Simulation summary

Within hybrid DFT (HSE06), Na3LaI3Br3 [R3] is found to have a calculated VBM–CBM gap of 4.46 eV.
Mn$_2$Li$_2$O$_5$ [C2, monoclinic] was studied in r2SCAN+U, where its calculated VBM–CBM gap equals 1.74 eV.
Within DFT (r2SCAN), BiPbO$_2$F [P4/nmm, tetragonal] is found to have a calculated VBM–CBM gap of 2.08 eV.
Within hybrid DFT (HSE06), chalcopyrite CdGeAs$_2$ is found to have a calculated VBM–CBM gap of 0.44 eV. When CdGeAs2 (I-42d) is measured, the band gap is 0.53 eV (chalcopyrite, 298 K).
Within hybrid DFT (HSE06), Mo$_2$AlKO$_8$ [P$\bar{3}$m1, trigonal] is found to have a calculated VBM–CBM gap of 5.60 eV.
Ra2LaNbO6 [C2/m] was studied in hybrid DFT (HSE06), where its calculated VBM–CBM gap equals 4.51 eV.
FeTiBC [Cmcm, orthorhombic] was studied in hybrid DFT (HSE06), where its calculated VBM–CBM gap equals 0.00 eV.
CrK$_3$OF$_5$ [P$\bar{1}$, triclinic] was studied in r2SCAN+U, where its calculated VBM–CBM gap equals 2.99 eV.
RbHSe [P4/nmm, tetragonal] (start: HSE06) was studied in GW (G0W0 from HSE06), where its calculated VBM–CBM gap equals 4.91 eV.
Within hybrid DFT (HSE06), InRbO$_2$ [I$\bar{4}$2d, tetragonal] is found to have a calculated VBM–CBM gap of 3.16 eV.
Within hybrid DFT (HSE06), HfTeSe [P3m1, trigonal] is found to have a calculated VBM–CBM gap of 0.36 eV.
Within r2SCAN+U, Fe$_3$BiO$_6$ [R3, rhombohedral] is found to have a calculated VBM–CBM gap of 1.92 eV.
Sr3BiCrO3 [P63/m] was studied in DFT (r2SCAN), where its calculated VBM–CBM gap equals 1.67 eV.
beta-CaB$_4$O$_7$ was studied in an optimally tuned hybrid, where its calculated VBM–CBM gap equals 10.52 eV.
Within hybrid DFT (HSE06), KLiBe2H6 [C2] is found to have a calculated VBM–CBM gap of 5.49 eV.
Within DD-r2SCANH with spin-orbit coupling, Bi$_2$O$_2$S [Pnma, orthorhombic] is found to have a calculated VBM–CBM gap of 1.41 eV.
Within hybrid DFT (HSE06), ScHCl$_2$ [P6$_3$/mmc, hexagonal] is found to have a calculated VBM–CBM gap of 4.17 eV.
Within hybrid DFT (HSE06), WICl$_2$ [Amm2, orthorhombic] is found to have a calculated VBM–CBM gap of 2.43 eV.
Within r2SCAN+D4, GeCl2F2 [P21/c] is found to have a calculated VBM–CBM gap of 5.12 eV.
Fe2RhP [I-4] was studied in DFT (r2SCAN), where its calculated VBM–CBM gap equals 0.00 eV.
CoNiF$_6$ [P2/c, monoclinic] was studied in r2SCAN+U, where its calculated VBM–CBM gap equals 0.81 eV.
Within hybrid DFT (HSE06), Pb2ZnWO6 [R-3] is found to have a calculated VBM–CBM gap of 3.46 eV.
Within DFT (r2SCAN), CsCl-type MgY is found to have a calculated VBM–CBM gap of 0.00 eV.
WBaON$_2$ [Pc, monoclinic] was studied in hybrid DFT (HSE06), where its calculated VBM–CBM gap equals 1.90 eV.
Within DFT (r2SCAN), Gd$_3$Ca$_4$At$_{17}$ [P1, triclinic] is found to have a calculated VBM–CBM gap of 1.50 eV.
CaAl2Si2-type BaCd2As2 [P-3m1] was studied in DFT (PBE), where its calculated VBM–CBM gap equals 0.22 eV. Measurements on BaCd2As2 (P-3m1) find a band gap of 0.73 eV (powder, photoluminescence).
Within r2SCAN+rVV10, double perovskite BiNaCs$_2$Cl$_6$ is found to have a calculated VBM–CBM gap of 4.18 eV. Experiment gives BiNaCs2Cl6 (Fm-3m) an optical gap of 3.42 eV (UV-vis absorption).
Within DFT (r2SCAN), ordered Hf$_{0.5}$Zr$_{0.5}$O$_2$ [P2$_1$/m, monoclinic] is found to have a calculated VBM–CBM gap of 3.68 eV.
Within hybrid DFT (HSE06), ScAgSe$_2$ [R$\bar{3}$m, rhombohedral] is found to have a calculated VBM–CBM gap of 1.89 eV.
Within hybrid DFT (HSE06), Rb2Sn2BrF5 [Cm] is found to have a calculated VBM–CBM gap of 4.73 eV.
antifluorite ReK$_2$Br$_6$ [Fm$\bar{3}$m, cubic] was studied in HSE06+D3, where its calculated VBM–CBM gap equals 2.44 eV.
Within DFT (PBE), cubic perovskite MgAgF$_3$ [Pm$\bar{3}$m, cubic] is found to have a calculated VBM–CBM gap of 2.09 eV.